Crystal  Symmetry  Case  Method  Remark  Result  experiment
Zr3InN4 (zirconium indium nitride)  Pm-3m  -  SevenNet-l3i5 (machine-learned potential)  -  bulk modulus B0 240 GPa  -
Sr2SnHfO6 (strontium tin hafnium oxide)  P4/mmm  under an applied pressure of 8 GPa  HSE06@PBE  -  computed Eg 4.96 eV  -
zinc-blende ZnS  F-43m  -  GW (G0W0 from PBE)  -  computed minimum vertical band gap 3.132 eV  band gap = 3.67 eV (zinc-blende, 298 K, direct, optical absorption)
SnSiC2  P-4m2  uniaxially strained by +0.8% along [100]  DFT-PBE  -  lattice parameter c 4.744 Å; ρ 5.354 g cm⁻³; mean NN distance 1.999 Å; d_min(Si–first shell) 1.943 Å; largest Si–ligand distance in the first coordination shell 1.951 Å; average strain perpendicular to the loading direction -0.150 %  -
TiSi7C8  P3m1  -3% biaxial strain in the (0001) plane  DFT (LDA)  -  strain perpendicular to the (0001) plane 0.915 %  -
Mg2GeSiO6  Cc  -  DFT-PBEsol  -  ΔEf -2.54 eV/atom  -
ZrW4N5 (zirconium tungsten nitride)  I4/m  -  MACE-MPA-0 (machine-learned potential)  -  lowest optical-branch frequency at the BZ center (negative for an imaginary mode) -54.79 cm^-1  -
InGaAl2O6 (indium gallium aluminum oxide)  Cm  -  MACE-MPA-0 (machine-learned potential)  -  V/N 11.2 Å^3/atom  -
Ti3Hf2Nb3Si8 (titanium hafnium niobium silicide)  Pmm2  -  PET-OMat-S (machine-learned potential)  -  lowest optical-branch frequency at the BZ center (negative for an imaginary mode) -83.55 cm^-1  -
GaB3N2P2  Amm2  under an applied pressure of 1.5 GPa  DFT (LDA)  -  V/N 10.0 Å^3/atom  -
WSeTe  -  sheet, +2% uniaxial strain in its plane, at right angles to a shortest lattice vector, other dimensions held  GLLB-SC  -  directional harmonic mean hole mass ⟨1/mh*⟩⁻¹ 0.413 mₑ  -
AgHgAsS3  Cc  (010)-plane biaxial strain: -0.8%  DFT-PBE  -  V/N 23.4 Å^3/atom  unstrained AgHgAsS3 (Cc): volume = 21.86 Å³/atom (diffraction)
Ta2VN3 (tantalum vanadium nitride)  P-6m2  -  PET-MAD-S 1.6 (machine-learned potential)  without LO-TO splitting  highest phonon wavenumber at q = 0 (without LO–TO splitting) 839 cm^-1  -
magnesium aluminate  R3m  -  HSE06@PBE  -  computed Eg 6.23 eV  -
In2PSb  P3m1  (0001) in-plane biaxial strain of +1%, no out-of-plane cell relaxation  MACE-MPA-0 (machine-learned potential)  -  energy difference ΔE with respect to the unstrained lattice 2.217 meV atom⁻¹; average in-plane stress (tensile positive) 1.115 GPa  -
Pt3CoNi8 intermetallic  Pmmm  -  DFT-r2SCAN  doubtful: it includes the strain energy of another functional's geometry  ΔEf -0.09 eV/atom  -
B2NP  P-6m2  under an applied pressure of 3 GPa  GFN1-xTB (tight binding)  doubtful: it relaxed to a cell whose proportions differ from the given one's by over 8%  V/N 11.9 Å^3/atom  -
GaAlSb2 (gallium aluminum antimonide)  Cm  -  PET-MAD-S 1.6 (machine-learned potential)  -  bulk modulus B0 50 GPa  -
RhRu4  R-3m  on the lattice of RhCo4  WC  -  computed Eg 0.00 eV  -
WSiC2  P3m1  -  DFT-PBEsol  -  lattice parameter a 3.096 Å; lattice parameter c 16.64 Å; ρ 8.511 g cm⁻³; mean NN distance 1.935 Å  -
Ge3SiO8  C2  (010)-plane biaxial strain: +0.8%  DFT-PBE  -  V/N 15.8 Å^3/atom  -
YLu3Ni4Sb4 (yttrium lutetium nickel antimonide)  P-43m  under an applied pressure of 9 GPa  DFT-r2SCAN  -  lattice parameter a 6.100 Å; ρ 9.773 g cm⁻³; mean NN distance 2.635 Å; d_min(Lu–first shell) 2.635 Å; largest Lu–ligand distance in the first coordination shell 2.635 Å; volumetric change -7.117 %  -
Ag2AlGaS4  I-4  -  DFT-PBEsol  -  ΔEf -0.64 eV/atom  -
ZrTi3Si3Ge  Pm  (001)-plane biaxial strain: +1.2%  PET-OMat-S (machine-learned potential)  -  energy difference ΔE with respect to the unstrained lattice 3.555 meV atom⁻¹; average in-plane stress (tensile positive) 2.908 GPa  -
CoSnH3  Cmcm  -  WC  -  mean density of states in a window of roughly ±0.2 eV centred on EF 0.391 states/eV per atom  -
In2Ga2AlP5 (indium gallium aluminum phosphide)  F222  -  DFT-r2SCAN  -  E − E(Imm2 ordering) -2.804 meV atom⁻¹  -
CuIn2GeO6  P-6m2  (0001)-plane biaxial strain: -2.4%  CHGNet 0.3.0 (machine-learned potential)  -  V/N 12.0 Å^3/atom  -
Ga2AlB3N6  P3m1  -  DFT-PBE  -  V/N 8.6 Å^3/atom  -
Li4NbO4 (lithium niobium oxide)  I4/m  uniaxially strained by +3% along [100]  DFT-PBEsol  doubtful  mean density of states in a window of roughly ±0.2 eV centred on EF 0.028 states/eV per atom  -
manganese selenate  Cmcm  antiferromagnetic order between adjacent (001) planes  DFT-PBEsol  -  V/N 12.9 Å^3/atom  MnSeO4 (Pnma): volume = 13.39 Å³/atom (diffraction)
V2Co3Cu3 intermetallic  C2/m  uniaxially strained by -3% along [001]  DFT-PBEsol  -  lattice parameter a 8.039 Å; lattice parameter b 3.502 Å; lattice parameter c 6.921 Å; ρ 8.901 g cm⁻³; mean NN distance 2.429 Å; d_min(Co–first shell) 2.415 Å  -
O3-NaCrO2  R-3m  on the lattice of NaMoO2  DFT-r2SCAN  -  maximum local spin moment 2.846 Bohr magnetons  -